Simulation summary

## Cu$_{3}$Sn (space group P6$_{3}$/mmc, hexagonal), [1-100] axis strained uniaxially by -1.5%
PBEsol results
V/N: 13.8 A^3/atom
experimental value: unstrained Cu3Sn (Cmcm): volume = 14.29 Å³/atom (293 K, diffraction)

## TaNbW2Se8 (space group Pmm2), -1.2% biaxial strain in the (010) plane
r²SCAN+D3(BJ) results
density of states N(E) averaged over approximately E$_{F}$ ± 0.4 eV: 0.337 states/eV per atom
E(ε) − E(0): 4.602 meV atom⁻¹
mean in-plane normal stress in the tension-positive convention: -2.819 GPa

## SnWO$_{5}$ (space group Pm, monoclinic), [100] axis strained uniaxially by -2.4%
PBEsol results
cell length a: 3.703 Å
unit cell dimension b: 3.778 Å
unit-cell edge length c: 6.749 Å
crystal density: 6.768 g/cm³
average distance from each atom to its closest neighbor: 1.902 Å
shortest Sn nearest-neighbour distance: 1.963 Å

## ordered Zr$_{0.25}$Ti$_{0.75}$O$_{2}$ (space group Cm, monoclinic), [100] axis strained uniaxially by +2%
rigid-ion Morse (force field) results
E(ε) − E(0): 1.529 meV atom⁻¹
uniaxial stress (+ tensile, − compressive): 1.938 GPa